Simulation summary

Q: What does BSE on r2SCAN give for matlockite-type barium fluorochloride?
A: The X-ray linear dichroism (XLD) at the fluorine K edge is 1.28 Mb and the E_CBM − E_peak for the first F K-edge XANES peak (BSE) is 0.2 eV.

Q: What does r2SCAN+D4 give for zircon-type scandium phosphate in I4₁/amd, no. 141?
A: The bulk modulus B0 is 176 GPa.

Task: estimate the r²SCAN result for a (331)-oriented surface of strontium in Fm-3m, no. 225.
Answer: WF 2.59 eV
When Sr (Fm-3m) is measured, the work function is 2.59 eV (experimental value quoted from Michaelson's 1977 compilation).

Task: estimate the derived from AMSET without the carriers' screening of phonons (r2SCAN's bands fitted to HSE06's, with spin-orbit coupling), and from the phonons' Boltzmann equation (r2SCAN) result for Cu₂In₂SiS₆ in C2, no. 5 (temperature: 600, bands: hse06, carriers: holes, doping: 19).
Answer: p-type zT_max at 600 K with κ_lat extrapolated from 300 K 0.176

Q: What does an independent-particle absorption spectrum (r2SCAN, shifted to HSE06's gap) give for LaP₇ in P2₁/c, no. 14?
A: The theoretical blueshift of the optical absorption onset from the electronic band gap is 0.22 eV.

Task: estimate the r2SCAN+rVV10 result for Bi₃Te₂Se₂ in C2/m, no. 12.
Answer: formation enthalpy -0.27 eV atom⁻¹

Q: What does GGA-PBEsol give for CaGaGe in P6₃/mmc, no. 194?
A: The phonon-limited resistivity along the most conductive direction at 300 K is 57.39 micro-ohm cm, the resistivity anisotropy ρ_max/ρ_min is 1.25, the phonon-limited electrical resistivity at 77 K from the Ziman formula is 10.93 micro-ohm cm, the temperature coefficient of the phonon-limited resistivity at 300 K is 0.355 % per K, the Drude transport lifetime τtr at T = 300 K is 14.3 fs and the Drude plasma frequency ωp from PBEsol is 2.36 eV.

Q: What does HSE give for ordered Mg₀.₂₅Cd₀.₇₅Te in Amm2, no. 38?
A: The theoretical electronic band gap is 1.91 eV.

Task: estimate the HSE result for Cs₂Pd₃Se₄ in Fmmm, no. 69.
Answer: theoretical electronic band gap 1.88 eV

Q: What does r²SCAN give for chalcopyrite magnesium silicon phosphide?
A: The lattice thermal conductivity along the most conductive direction at 300 K (BTE, r2SCAN) is 26.66 W/mK.

Q: What does strained cells' stresses (r2SCAN) give for La(CN2)F in Cmcm?
A: The P-wave modulus (AMSET input) is 160 GPa.

Task: estimate the r2SCAN+U result for Zn₂Fe₇O₁₂ in I4₁/amd, no. 141.
Answer: bulk modulus B0 182 GPa

Q: What does r2SCAN+U give for SrFe₂(SeO₃)₄ in P2/m, no. 10?
A: The MFP above which phonons contribute half of κL at 300 K from the Boltzmann transport equation with r²SCAN+U is 26.3 nm and the r2SCAN+U BTE 4ph share of heat-carrying phonon scattering at T = 300 K is 13.5 %.

Task: estimate the r²SCAN result for NiUSe₃ in Pnma, no. 62.
Answer: shear modulus 30 GPa and Young modulus 77 GPa

Task: estimate the r²SCAN result for SrAl₃Si in I4mm, no. 107.
Answer: phonon-limited resistivity at 300 K along the most conductive direction (r2SCAN, with any spin-orbit correction) 15.76 micro-ohm cm

Q: What does r²SCAN give for the (11-20) surface of Ca4PtO6 in R-3c?
A: The surface energy is 0.99 J/m².

Q: What does PBEsol, with independent particles give for Zr₅CuIn₃ in P6₃/mcm, no. 193 (gap: HSE06)?
A: The thickness for OD 3 at 193 nm is 41 nm, the n (film, λ = 193 nm) is 1.94 and the imaginary part of the film's refractive index at 193 nm is 2.54.

Q: What does r2SCAN+U give for a (11-20)-oriented surface of Zn₂Ge₃O₈ in P6₃mc, no. 186?
A: The surface energy is 1.13 J/m².

Q: What does r²SCAN give for a (01-15)-oriented surface of Ti₂VMo₂ in R-3m, no. 166?
A: The surface energy is 2.38 J/m².

Task: estimate the r²SCAN result for a (30-34)-oriented surface of W₅N₆ in P6₃/mcm, no. 193.
Answer: surface energy 2.18 J/m²

Q: What does r²SCAN give for ordered In₁.₅Ga₀.₅O₃ in Ia-3, no. 206 (spin polarisation off)?
A: The formation enthalpy is -1.87 eV atom⁻¹.

Task: estimate the r2SCAN, harmonic result for LaTh₃N₄ in Cmmm, no. 65 (element: Th).
Answer: lowest zone-centre optical mode frequency calculated with r2SCAN (negative if imaginary) 84 1/cm, max. phonon frequency at q = 0 (r2SCAN, without NAC) 405 1/cm, lowest r2SCAN phonon frequency at zone-boundary points q = G/2 (negative if imaginary) 64 1/cm, phonon ω_min (r2SCAN, negative if imaginary, else 0) 0 1/cm, phonon cutoff frequency from r2SCAN 427 1/cm and phonon DOS centroid (r2SCAN) 215 1/cm

Q: What does r2SCAN+rVV10 give for Sr₃Ga₂P₄ in C2/c, no. 15?
A: The formation enthalpy is -1.05 eV atom⁻¹.

Task: estimate the Meep, on r2SCAN result for AlTi4N3 in P63/mmc.
Answer: ER of the wire-grid polarizer (WGP) at 365 nm 19.0 dB and WGP transmittance at 365 nm 63 %

Q: What does HSE give for AgZn₃InS₅ in P1, no. 1 (temperature: 300)?
A: The HSE06 κph(300 K) along the crystallographic c axis from the Peierls–Boltzmann equation is 4.42 W/mK.

Task: estimate the r²SCAN result for La₂ZnRhO₆ in P2₁/c, no. 14.
Answer: average volume per atom 12.5 Å³ per atom
Experiment gives it a volume of 12.50 Å³/atom (diffraction).

Q: What does r2SCAN+rVV10 give for the (110) surface of KScH2As2O8 in C2/c?
A: The surface energy is 0.65 J/m².

Task: estimate the r²SCAN result for NaGaP in C2/m, no. 12.
Answer: theoretical electronic band gap 0.79 eV

Task: estimate the r²SCAN result for K₃Ag(SCN)₄ in P2₁/c, no. 14.
Answer: net magnetization 0.00 μ_B/atom

Task: estimate the r2SCAN+rVV10 result for C40 tantalum digermanide.
Answer: shear modulus 121 GPa and Young modulus 293 GPa

Q: What does r2SCAN's bands fitted to HSE06's (with spin-orbit coupling) give for BaSrMgP₂ in Cmc2₁, no. 36?
A: The bandgap of the input band structure (HSE06 with SOC) is 1.79 eV.

Q: What does r²SCAN give for Ti₅Ga₃B in P6₃/mcm, no. 193?
A: The shear modulus is 101 GPa and the Young modulus is 240 GPa.